Task: estimate the r²SCAN result for KAuBr3 (space group No. 12).
Answer: calculated band gap 0.8 eV

Experimentally, YCo4B (P6/mmm) has an ordered moment of 0.6 μB (powder, for Co, neutron diffraction) and a saturation moment per atom of 0.443 μB.
Q: What does GGA-PBE give for YCo4B (space group No. 191)?
A: The largest atomic moment is 1.66 μB, the magnetisation is 0.57 T, the size of the spin polarisation at Fermi level is 69 % and the lead of parallel spins over the best other order is 22 meV per magnetic atom.

Task: estimate the HSE result for ZnWN2 (space group No. 194).
Answer: calculated band gap 1.0 eV

Q: What does HSE give for CuTaS2 (space group No. 194)?
A: The calculated band gap is 1.1 eV.

Task: estimate the r²SCAN result for BaTi3Bi5 (space group No. 191).
Answer: density 8.39 g/cm³, cohesive energy 3.51 eV/atom and states at Fermi level 0.50 per eV per atom

Q: What does a learned potential (on structures that it relaxed and DFT didn't) give for Li7Ag5Se6 (space group C2) (ion: Ag, by: vacancy, directions: 3)?
A: The migration barrier for Ag by vacancies in all three directions, by a learned potential is 0.15 eV.

Q: What does r²SCAN give for NaCoSi (space group P4/nmm)?
A: The shear modulus is 35 GPa and the Young's modulus is 84 GPa.

Task: estimate the r2SCAN+rVV10 result for HgAu2S2 (space group No. 12).
Answer: density 9.15 g/cm³

Q: What does r²SCAN give for Na4VO4 (space group No. 2)?
A: The density is 2.82 g/cm³, the energy above competing phases is 11 meV/atom and the cohesive energy is 4.33 eV/atom.

In the lab, BiTeI (P3m1) shows an optical gap of 0.46 eV (light polarised E parallel to c, possibly direct transition).
Task: estimate the r2SCAN with spin-orbit coupling result for bismuth telluroiodide (BiTeI) (space group No. 156).
Answer: band gap with spin-orbit coupling in r2SCAN 0.36 eV

Task: estimate the r2SCAN+U result for Li2CoRhO4 (space group Imma).
Answer: energy of formation -1.6 eV/atom

Task: estimate the GGA-PBE result for yttrium disulfide (YS2) (space group No. 14).
Answer: energy of formation -1.7 eV/atom

Task: estimate the r2SCAN+rVV10 result for NbReSe4 (space group No. 8).
Answer: calculated band gap 0.0 eV

Task: estimate the GGA-PBE result for TiTa2Os5B2 (space group No. 127).
Answer: calculated band gap 0.0 eV

Task: estimate the r²SCAN result for NiPt3Si2 (space group No. 189).
Answer: shear modulus 51 GPa and Young's modulus 142 GPa

Q: What does r²SCAN give for Y3Mn2N5 (space group No. 71)?
A: The energy of formation is -1.3 eV/atom.